According to HSE06@PBE, AlLuO₃ (space group C2/m, #12) has a calculated direct band gap of 6.045 eV. According to hybrid DFT (HSE06), GaAlScN₃ (space group P3m1, #156) has a calculated direct band gap of 3.237 eV. At the r²SCANh level, GaInPSb (space group P3m1, #156) shows a calculated direct band gap of 0.781 eV. At the HSE06@PBE level, Hf₂GeSiO₈ (space group I4̄, #82) (ε_biax = +3% in the (110) plane) shows a calculated direct band gap of 6.128 eV. At the DFT (LDA) level, MoWSSe₃ (space group P3m1, #156) shows a calculated direct band gap of 1.269 eV. According to DFT (r2SCAN), SnZnS₂ (space group R3m, #160) has a calculated direct band gap of 1.483 eV. According to revPBE, Al₂ScInSb₄ (space group Pmm2, #25) (at the lattice parameters of InGaAl₂Sb₄) has a calculated direct band gap of 0.895 eV. According to PBE0, InScYN₃ (space group P3m1, #156) (ε_biax = -0.8% in the (101̄0) plane) has a calculated direct band gap of 3.888 eV. At the PBE+U level, TiO2 (space group Pca21) (on the lattice of ZrO2) shows a calculated direct band gap of 2.530 eV. In experiments on unstrained TiO2 (anatase, I41/amd), the smallest direct gap is 3.5 eV. At the GW (G₀W₀@PBEsol) level, GaB₂As₃ (space group Imm2, #44) shows a calculated direct band gap of 1.377 eV. According to hybrid DFT (HSE06), Cs2SnGeBr3Cl3 (space group Pmmm) (+3% biaxial strain in the (001) plane) has a calculated direct band gap of 0.746 eV. According to r²SCAN+rVV10, a 2D sheet of SnSb₂S₂Te₂ (biaxially strained in plane by +1%) has a calculated direct band gap of 0.504 eV. According to HSE06@PBE, spinel In₂ZnO₄ (space group Fd3̄m, #227) has a calculated direct band gap of 2.869 eV. According to hybrid DFT (HSE06), BaCl₂ (space group P6̄2m, #189) has a calculated direct band gap of 5.846 eV. According to PBE0@PBE, InGa5P6 (space group P3m1) (+5.4% shear strain between [1-100] and [11-20]) has a calculated direct band gap of 2.131 eV. At the HSE06@PBE level, Ru₄Ge₃Si (space group R3, #146) (-2.25% equibiaxial strain in (0001), other strain components zero) (remark: doubtful: the k-points may have missed a band edge, or a crossing of bands) shows a calculated direct band gap of 0.486 eV. According to HSE06+D3(BJ), AlInN₂ (space group Cm, #8) (uniaxial [100] strain of -3%) has a calculated direct band gap of 2.431 eV. When Al0.5In0.5N (alloy, wurtzite, P63mc) is measured, the optical gap is 2.56 eV (film, sputtered on sapphire, degenerate n-type 10^20-10^21 cm-3, Burstein-Moss shifted). At the GW (G₀W₀@PBE) level, α-LiAlO2 (space group R-3m) shows a calculated direct band gap of 9.363 eV. According to B3LYP, cubic TiPbO₃ has a calculated direct band gap of 3.104 eV. At the PBE0 level, tetragonal PdO (space group P42/mmc) shows a calculated direct band gap of 1.673 eV. When it is measured, the optical gap is 0.6 eV (298 K, diffuse reflectance). At the HSE06@PBE level, cuprite-type Ag₂O shows a calculated direct band gap of 1.206 eV. When it is measured, the band gap is 1.46 eV (p-type). At the HSE06@PBE level, BaS2 (space group C2/c) (+1% biaxial strain in the (001) plane) shows a calculated direct band gap of 2.675 eV. At the HSE06+D3(BJ) level, 1T-SnSe₂ (ε_biax = +1% in the (0001) plane) shows a calculated direct band gap of 1.288 eV. Experiment gives unstrained SnSe2 (CdI2 type, P-3m1) a smallest direct gap of 1.62 eV (single crystal, 300 K, forbidden direct transitions, optical absorption edge). At the HSE06@PBE level, wurtzite ZnTe (space group P6₃mc, #186) shows a calculated direct band gap of 1.935 eV. As measured, ZnTe (P63mc) has a band gap of 2.3 eV (nanostructure, micro-photoluminescence of single nanowires at room temperature). According to PBE0@PBE, Al₃As₂Sb (space group P3m1, #156) (ε_biax = -4.5% in the (112̄0) plane) has a calculated direct band gap of 1.835 eV. According to HSE06@PBE, defect chalcopyrite CdIn2Te4 (space group I-4) has a calculated direct band gap of 1.509 eV. When it is measured, the smallest direct gap is 1.25 eV (293 K, unpolarized, optical absorption). According to mBJ, Al₂Ga₂SbPAs₂ (space group Aem2, #39) has a calculated direct band gap of 1.567 eV. At the HSE06+D3(BJ)-ATM level, Ga₂PN (space group P4̄m2, #115) (at a pressure of 2 GPa) shows a calculated direct band gap of 0.333 eV. At the HSE06@PBE level, TaSbO₅ (space group Pm, #6) shows a calculated direct band gap of 3.374 eV. According to hybrid DFT (HSE06), Ba3Ti2O7 (space group Fmm2) has a calculated direct band gap of 3.644 eV. According to HSE06@PBE, KAsF₆ (space group R3̄, #148) has a calculated direct band gap of 7.728 eV. According to PBEsol+D3(BJ)+U, ZnCdSSe (space group P3m1, #156) (ε_biax = -0.75% in the (0001) plane) has a calculated direct band gap of 0.723 eV. Experiment gives Cd0.5Zn0.5S0.5Se0.5 (wurtzite, P63mc) a band gap of 2.43 eV (film, 300 K, optical transmission).